V3Cr3Sb2 [R32, no. 155] (P = 20 GPa) was studied in DFT (PBEsol), where its N(E) within ~0.2 eV of EF equals 0.703 states/eV per atom.

ordered Sn0.6Si0.1Ge0.3 [Imm2, no. 44] (P = 2 GPa) was studied in HSE06 hybrid DFT, where its N(E) within ~0.2 eV of EF equals 0.029 states/eV per atom.

ScZrFeGe2 [C2/m] was studied in DFT (PBEsol), where its N(E) within ~0.2 eV of EF equals 0.717 states/eV per atom, its G_Hill equals 78.59 GPa, its Hill-averaged Young's modulus equals 198.4 GPa, its Voigt-Reuss-Hill Poisson ratio ν_VRH equals 0.263, its vL (polycrystal) equals 5.987 km s⁻¹ and its transverse acoustic velocity vT in polycrystalline form equals 3.397 km s⁻¹.

CoNi [R-3m, no. 166] was studied in HSE06 hybrid DFT, where its N(E) within ~0.2 eV of EF equals 0.183 states/eV per atom, its spin polarisation of the electronic states near the Fermi level equals 13.06 % and its maximum atom-resolved spin moment equals 1.880 μB. In the lab, CoNi (alloy, Fm-3m) shows an ordered moment of 1.8 μB (for Co, neutron diffuse scattering).

Within r2SCAN meta-GGA, Ti5Mg2 [C2/m] (+1.5% uniaxial strain along [010]) is found to have a N(E) within ~0.2 eV of EF of 1.234 states/eV per atom, a strain energy Es of 0.498 meV per atom and a stress along the uniaxial loading direction (positive for tension) of 0.847 GPa.

Within BEEF-vdW, LiSmAg2P2 [P-3m1] is found to have a N(E) within ~0.2 eV of EF of 1.330 states/eV per atom, a spin polarisation of the electronic states near the Fermi level of 84.01 % and a maximum atom-resolved spin moment of 5.340 μB.

Ru2MoCrN4 [P-6m2, no. 187] was studied in r2SCAN meta-GGA, where its N(E) within ~0.2 eV of EF equals 0.803 states/eV per atom.

Within SCAN, VWGe4 [C2/m, no. 12] ((100) biaxial strain, ε = -1.6%) is found to have a N(E) within ~0.2 eV of EF of 0.357 states/eV per atom.

Within mBEEF, RbPrSe2 [R-3m, no. 166] (P = 0.5 GPa) (remark: doubtful) is found to have a N(E) within ~0.2 eV of EF of 0.944 states/eV per atom.

Within optPBE-vdW, Ti3SiB [Cmcm, no. 63] is found to have a N(E) within ~0.2 eV of EF of 0.755 states/eV per atom.

NbFeIrNi [Pmmm] (-1.5% biaxial strain in the (001) plane) was studied in SCAN+rVV10, where its N(E) within ~0.2 eV of EF equals 0.408 states/eV per atom, its average band velocity magnitude at EF equals 4.566 10⁵ m/s, its spin polarisation of the electronic states near the Fermi level equals -56.82 % and its maximum atom-resolved spin moment equals 2.194 μB.

Within DFT (PBEsol), Cu3AsTe4 [I-42m, no. 121] is found to have a N(E) within ~0.2 eV of EF of 0.377 states/eV per atom.